When Cu(Me-amd) adsorbed on Al-terminated θ-CuAl2(001) (Me-amd: N,N'-dimethylacetamidinate) is calculated with RPBE//rev-vdW-DF2 (remark: the same calculation in rev-vdW-DF2 missed its lab check; some starts fell apart, so it may be short-lived), the adsorbate binding energy (negative = attractive) is -3.41 eV and the ΔE<sub>f</sub> [Cu(s), CH<sub>4</sub>(g), NH<sub>3</sub>(g), H<sub>2</sub>(g) reference] is 4.56 eV.

When the reaction O-[C3H9Si]* + Ru(EtCp)2 → O-Ru(EtCp)* + [C3H9Si]EtCp (Ru(EtCp)2 = bis(ethylcyclopentadienyl)ruthenium) at a full inhibitor layer of (dimethylamino)trimethylsilane (bound by SiMe3(NMe2) + H* → SiC3H9* + C2H7N; 3.4 per nm²), less one molecule per cell, on a-InGaZnO<sub>4</sub> (6.9 OH/nm²) (1.16 nm² cell, gas at 10 Pa) is calculated with transition-state theory on rev-vdW-DF2//r2SCAN+rVV10 (remark: not checked against measurements; from a constrained structure, not a true saddle; one patch of a glass that a learned potential made; the slab has a lower form; with estimated vibrations), the log k (base 10, k in s⁻¹) for the surface reaction from the adsorbed state at 250 °C is -41.7.

We ran ωB97M-V/C-PCM//B3LYP-D4 on the aqueous cleavage of the Si-N bond of Si(NH2)3-NH2 (a cluster model of silicon nitride) by NH2OH (by its O) (3 further explicit waters, etchant at 1 mol/L, associative path) (remark: this method missed its lab check; ωB97M-V's Si-N barriers are far below those from measured etch rates) and found that its overall free-energy barrier ΔG‡ (25 °C, largest climb from the reactants or any earlier minimum) is 76.5 kJ/mol and its log10 k (Eyring, per bond, k in s⁻¹, 25 °C, 1 M etchant) is -0.6.

When antipolar orthorhombic (Pbca) Hf0.5Zr0.5O2 with Ca on 3.12% of the cation sites and compensating vacancies on 1.56% of the O sites (stress-free, one quasi-random Zr16Hf15CaO63 cell) is calculated with HSE06 on r2SCAN+rVV10 geometries (remark: not checked against measurements), the energy relative to the polar o-phase (Pca2_1) is -9.1 meV per formula unit.

We ran PBEsol on a pseudomorphic Ru overlayer on bare θ-TaN(0001)-Ta (remark: the same calculation in r2SCAN+rVV10 missed its lab check on wetting) and found that its layer 1 addition energy per atom, relative to the equilibrium bulk metal (negative: wets) is -0.30 eV, its energy per atom to add ML 2, referenced to strain-free bulk metal is 0.69 eV, its energy per atom to add ML 3, referenced to strain-free bulk metal is 0.33 eV, its Δγ = (E<sub>ML</sub>/sub − E<sub>sub</sub> − N E<sub>bulk</sub>)/A is -0.64 J m-2 and its −E<sub>ads</sub> per atom for the first monolayer, relative to free atoms (positive = bound) is 8.06 eV.

We ran r2SCAN+rVV10 on the reaction Si-H + NH3 → Si-NH2 + H2 of one molecule with one Si-H bond in a-SiN:H with 20 at.% H (Si<sub>44</sub>N<sub>62</sub>H<sub>26</sub> model) (at one 1.46 Å bond picked as typical, with the attacked Si bonded to 1 H and 3 N, and the leaving H to 1 Si, before the molecule comes) (remark: the glass is a bond-switching model) and found that its Bader charge on the attacked Si atom is 2.92 e and its Bader charge on the leaving H atom is -0.64 e.

We ran r2SCAN on wurtzite ZnO doped with 41.7% Cd on the cation sites (stress-free, one quasi-random Zn28Cd20O48 cell) (remark: not checked against measurements) and found that its a-axis length is 3.391 Å and its lattice constant c is 5.413 Å.

When the reaction C3H8(g) → CH(CH3)2* + H* (dissociative adsorption; CH(CH3)2 goes to the Al rest atom and H to the Al adatom) at an adatom and the nearest rest atom (bare Al and bare Al) on clean AlN(0001) 2x2, Al adatom model (1.00 nm² cell) is calculated with HSE06-D3(BJ)//r2SCAN+rVV10 (remark: r2SCAN+rVV10 missed its lab check on barriers), the E<sub>a</sub> from the adsorbed state is 0.98 eV, the ΔE‡ measured from the infinitely separated reactants is 0.62 eV, the activation energy for the back reaction is 1.31 eV and the energetic span of the reaction path (largest rise from any state to a later one) is 0.98 eV.

When an O atom (of a hydroxyl; neighbours In at 2.15 Å (which has 6 O), In at 2.18 Å (6 O), In at 2.54 Å (6 O); H at 0.993 Å; 0.99 Å from the defect) at interstitial H (charge +1; as a hydroxyl; nearest metals In at 2.6 Å, Zn at 2.6 Å, In at 2.7 Å, In at 2.9 Å and In at 3.0 Å) in amorphous ternary oxide containing indium and zinc in a mole ratio of 1 to 1 (1 eV broadening, energy scale calibrated to ZnO's measured peak) is calculated with LAK with a full core hole on r2SCAN geometries (remark: not checked against measurements; a learned potential made the glass; includes a lasting rearrangement of the glass), the peak absorption cross section at the oxygen K edge (1st peak out of 3) is 0.87 Mb, the O K-edge XANES peak height (absolute cross section, 2nd of 3 peaks) is 0.96 Mb and the O K-edge NEXAFS cross section at the 3rd of 3 maxima is 0.87 Mb.

We ran ωB97M-V//ωB97X-D3(BJ) on the gas-phase dissociative ionization e⁻ + CuCp(SMe2) → CuCp + Me2S⁺ + 2 e⁻ (remark: not checked against measurements) and found that its reaction threshold energy from thermochemistry at 0 K is 10.11 eV.

When sulfur-doped InAs (F-43m) with a dopant concentration of 6.6×10²⁰ atoms/cm³ (3.7% of the arsenic replaced) (periodic array of neutral dopants, at the undoped r2SCAN+rVV10 lattice, no spin-orbit coupling) is calculated with TASK on r2SCAN geometries (remark: not checked against measurements; the sampled k-points may miss some valleys), the Fermi energy measured from the bottom of the conduction band in the dopant-free host with as many added electrons and a uniform neutralizing background is 1.288 eV.

When the point defect Cr<sub>Bi</sub> in rhombohedral Bi<sub>2</sub>Te<sub>3</sub> (R-3m, rhombohedral) (with the pure elements as reservoirs) is calculated with r2SCAN+rVV10 with HSE06 band edges (remark: not checked against measurements), the midgap formation energy is 0.01 eV and the preferred defect charge q with the electron chemical potential at mid-gap is 0.00 e.

When 1,2-ethanedithiol adsorbed on Cu(111) (clean surface) (0.88 nm² cell) is calculated with optB88-vdW//r2SCAN+rVV10 (remark: not checked against measurements), the E<sub>ads</sub> of the molecule (negative = bound) is -0.96 eV.

We ran r2SCAN on an O atom (bonded to 3 In and 1 Zn; 3.56 Å from the defect) at an O vacancy (charge +2; the missing O was bonded to 3 In and 1 Zn; nearest metals Zn at 1.9 Å, In at 1.9 Å, In at 2.6 Å, In at 2.9 Å and In at 3.0 Å) in amorphous InGaZnO_x (In/Ga/Zn molar ratio 3/1/2) (remark: such values missed their lab check; a learned potential made the glass; the sign means little, as η is near 1) and found that its ¹⁷O NMR quadrupolar coupling parameter C_Q is -2.21 MHz and its quadrupole asymmetry parameter η is 0.94.

When the initial uptake of tetrakis(dimethylamido)hafnium after the inhibitor methanesulfonic acid (100 Pa; a layer with a one-molecule gap in each cell wherever it stays) on pristine W(110) compared to a-HfO<sub>2</sub> with a surface OH density of 6.7 per nm² (precursor at 10 Pa) is calculated with transition-state theory on r2SCAN+rVV10 (no better than guessing on published processes) (remark: this method missed its lab check on sticking probabilities; first steps on ideal surfaces, not a film's selectivity; one patch of a glass that a learned potential made; the limits are for a further step that takes 1 s or no time; this approach missed its lab check on selectivity; uptake on HfO2 is rough; uptake on W(110) is rough), the lower limit of log10 of the uptake-rate ratio W(110)/HfO<sub>2</sub> at 150 °C is -29.7, the lower limit of log10 of the uptake-rate ratio W(110)/HfO<sub>2</sub> at 250 °C is -27.5, the upper limit of the log10 uptake-rate ratio W(110)/HfO<sub>2</sub> at 150 °C is -13.2 and the upper limit of the log10 uptake-rate ratio W(110)/HfO<sub>2</sub> at 250 °C is -10.6.

We ran transition-state theory on ωB97M-V//r2SCAN+rVV10 on the reaction N-H* + HfCp(NMe2)3 → N-Hf(C5H5)(NMe2)2* + HNMe2 (HfCp(NMe2)3 = (cyclopentadienyl)tris(dimethylamido)hafnium) on amorphous Si<sub>3</sub>N<sub>4</sub> bearing 4.3 fluorine atoms and 4.3 NH groups per square nanometer (1.16 nm² cell, gas at 10 Pa) (remark: r2SCAN+rVV10 missed its lab check on sticking probabilities; crowded by its periodic images; its edge-sharing tetrahedra may be unusually reactive; one patch of a glass that a learned potential made; other bonds change too; the adsorbed molecule has a nearly broken bond; the slab has a lower form) and found that its activation energy for reaction out of the adsorbed state from the Arrhenius equation at 250 °C is 0.69 eV and its log k (base 10, k in s⁻¹) for the surface reaction from the adsorbed state at 250 °C is 5.9.

When the Langmuir–Hinshelwood step cyclo[C(CHC)CHCCHCHCH](a) + O(a) → cyclo[C(CHC)CCCHCHCH](a) + OH(a) over Ru(0001) is calculated with rev-vdW-DF2 (remark: this method missed its lab check; a much lower path may exist), the activation barrier with respect to the separately adsorbed reactants is 2.15 eV.

When a free-standing 0.47 nm diameter [001] nanowire of RhSi (Pnma) (8 atoms per repeat, as Rh4Si4) is calculated with RPBE on rescaled r2SCAN geometries (remark: this method missed its lab check on elements' work functions; partly reconstructed from the ideal cut; counted from a Fermi level inside its gap), the work function Φ is 4.16 eV.

We ran LAK on r2SCAN geometries on a Ga atom (bonded to 4 O at 1.82 to 1.94 Å) in amorphous InGaZnO_x (In/Ga/Zn molar ratio 1/2/1) (defect-free, quenched sample 4) (remark: such values missed their lab check; a learned potential made the glass) and found that its ⁷¹Ga NMR quadrupolar coupling parameter C_Q is 17.8 MHz.

We ran binary-encounter-Bethe (BEB) theory on Hartree-Fock orbitals with an ωB97M-V threshold on gaseous SiH3(OSiMe3) (name: (trimethylsiloxy)silane) (remark: not checked against measurements) and found that its total electron-impact ionization cross section at 100 eV is 16.5 Å², its total electron-impact ionization cross section at 200 eV is 12.9 Å², its total electron-impact ionization cross section at 500 eV is 7.51 Å² and its total electron-impact ionization cross section at 1000 eV is 4.53 Å².

When polar o-ZrO<sub>2</sub> with 6.25% of the cations replaced by Si (stress-free, one quasi-random Zr30Si2O64 cell) is calculated with r2SCAN+rVV10, the volume per cation is 33.89 Å3 and the avg. polar displacement of anions vs. ideal fluorite lattice sites is 0.215 Å.

When the reaction Ge-H* + GeH4 → Ge-GeH3* + H2 on H-covered Si<sub>0.5</sub>Ge<sub>0.5</sub>(100)-(2×1) in which both atoms of every dimer carry one H each (1.22 nm² cell) is calculated with ωB97M-V//r2SCAN+rVV10 (remark: r2SCAN+rVV10 missed its lab check on barriers; one random arrangement of the alloy), the activation barrier relative to the adsorbed state is 2.40 eV and the transition-state level, with the zero of energy at the separated reactants is 2.12 eV.

We ran r2SCAN on Hf<sub>2</sub>Ga<sub>3</sub> (Fdd2, orthorhombic) (axes c < a < b) and found that its unit cell dimension a is 9.364 Å, its unit cell dimension b is 13.628 Å and its lattice parameter c is 5.446 Å. In experiments on it, a = 9.402, b = 13.632, c = 5.47 Å (polycrystal, powder X-ray diffraction, on the paper's own axes).

We ran transition-state theory on ωB97M-V//r2SCAN+rVV10 on trimethoxy(propyl)silane adsorbed on amorphous MoO<sub>3</sub> with 4.1 OH/nm² (model of the native oxide on Mo) (1.46 nm² cell) (remark: not checked against measurements; one patch of a glass that a learned potential made) and found that its Arrhenius E<sub>a</sub> for molecular desorption at 250 °C is 0.95 eV, its log10 of the molecular desorption rate constant in s⁻¹ at 150 °C is 8.3, its log10 of the molecular desorption rate constant in s⁻¹ at 250 °C is 10.5, its log10 of the molecular desorption rate constant in s⁻¹ at 350 °C is 12.0 and its log10 of the molecular desorption rate constant in s⁻¹ at 450 °C is 13.0.